Calculated properties

| Compound | Space group | Case | Theory | Remark | Atomic volume [A^3/atom] | experiment |
|---|---|---|---|---|---|---|
| tetragonal ZrO₂ | P4₂/nmc, #137 | under an applied pressure of 5 GPa | DFT (LDA) | - | 10 | ZrO2 (P42/nmc) at ambient pressure: volume 11.16 Å³/atom (diffraction) |
| tetragonal TiZnN₂ | I4̄2d, #122 | - | PET-OMAD-S (machine-learned potential) | - | 12 | - |
| rhombohedral NiIr₂Ba | R3̄m, #166 | - | MS-B86bl | - | 23 | - |
| NaCl-type CdS | - | +2% (111) biaxial strain | DFT-PBEsol | - | 20 | unstrained CdS (F-43m): volume 24.81 Å³/atom (diffraction) |
| hexagonal Ga₂Mo₂C | P6₃/mmc, #194 | - | BEEF-vdW | - | 15 | - |
| rhombohedral ordered VSi₀.₇₅Ge₀.₂₅ | R3, #146 | - | MS-PBEl | - | 13 | - |
| Mg3ZnSe4 | P-43m | - | MACE-MPA-0 (machine-learned potential) | - | 26 | - |
| orthorhombic AlV | Cmmm, #65 | - | r2SCAN+SOC | - | 14 | - |
| hexagonal SnTi₄PN₂ | P6̄m2, #187 | - | DFT-HSE06 | - | 13 | - |
| rhombohedral Zn₄MgS₃Te₂ | R3m, #160 | - | MACE-MPA-0 (machine-learned potential) | - | 25 | - |
| cubic AuNbTi₂ | Fm3̄m, #225 | - | DFT-r2SCAN | - | 17 | - |
| orthorhombic AlAgO₂ | Pna2₁, #33 | +4.5% uniaxial strain parallel to [001] | DFT-PBEsol | - | 13 | unstrained AlAgO2 (Pna21): volume 12.73 Å³/atom (diffraction) |
| AuPt | P-6m2 | - | DFT-HSE06 | - | 20 | - |
| rhombohedral GaPd₃Ca₂ | R3̄m, #166 | - | DFT-PBEsol | - | 18 | - |
| hexagonal WNb₄C₂N₃ | P6̄m2, #187 | - | MACE-MPA-0 (machine-learned potential) | - | 11 | - |
| Ta10MoW | C2/m | - | EAM (force field) | - | 18 | - |
| rhombohedral AuRbCsCl | R3m, #160 | - | PET-MAD-S 1.6 (machine-learned potential) | - | 42 | - |
| rock-salt ZrN | - | +1.2% uniaxial strain parallel to [001] | HSEsol | - | 12 | unstrained ZrN (Fm-3m): volume 11.99 Å³/atom (diffraction) |
| orthorhombic Ru₄Sr₂SiGe₃ | Amm2, #38 | - | DFT-PBEsol | doubtful: it relaxed to a cell whose proportions differ from the given one's by over 8% | 18 | - |
| MnAg2AuS4 | I-42m | - | DFT-r2SCAN | - | 22 | - |
| monoclinic CdKClBr₂ | P2₁/m, #11 | - | DFT-PBEsol | - | 30 | - |
| NiAs-type CrTe | P6₃/mmc, #194 | - | BEEF-vdW | - | 24 | volume 21.31 Å³/atom (diffraction) |
| tetragonal ZnNi₂Sc₃ | P4/mmm, #123 | - | HISS | - | 17 | - |
| Sc4RuAg3 | P4/mmm | - | PET-OMat-S (machine-learned potential) | - | 19 | - |
| orthorhombic InSc₂N₃ | Immm, #71 | +0.8% (010) biaxial strain | DFT-PBEsol | - | 12 | - |
| monoclinic Pd₃TeS₅ | Cm, #8 | - | rVV10 | - | 20 | - |
| tetragonal ZnLiY₄ | P4/mmm, #123 | - | DFT-r2SCAN | - | 27 | - |
| Sb2SnSe5 | P1 | -2.4% biaxial strain in the (001) plane | r2SCAN+D3(BJ) | - | 32 | - |
| hexagonal WN₂ | P6̄m2, #187 | +1.2% (101̄0) biaxial strain | r2SCAN+SOC | - | 10 | unstrained WN2 (R-3m): volume 13.18 Å³/atom (diffraction) |
| orthorhombic Pd₂Nb | Immm, #71 | -2% (100) biaxial strain | DFT-PBEsol | - | 15 | - |
| C40 CrSi₂ | - | - | B3LYP | - | 12 | volume 12.02 Å³/atom (diffraction) |
| trigonal SnCdPbS₃ | P3m1, #156 | -1.5% (0001) biaxial strain | MS2 | - | 23 | - |